DFT results

LAK gives BaBiO3 in Pm-3m a mean atomic volume of 17.2 Å³/atom. In experiments on BaBiO3 (C2/m), the volume is 16.42 Å³/atom (diffraction).
r²SCAN predicts that FeRhPdMn in I-4m2 (under 9 GPa) (remark: doubtful: it relaxed to a cell whose proportions differ from the given one's by over 8%) has a N(E) within ~0.2 eV of EF of 0.420 states/eV per atom, a mean Fermi velocity ⟨vF⟩ of 4.746 10⁵ m/s, a spin polarization around the Fermi energy of 21.93 % and a maximum site-projected spin moment of 3.944 μB.
r²SCAN gives copper molybdate (CuMoO4) in Cmcm (+0.8% uniaxial deformation along [100]) a magnetization M of 0.17 μ_B/atom.
HSE predicts that Al4As3Sb in R3m (+2% uniaxial deformation along [0001]) has a computed Eg of 1.16 eV.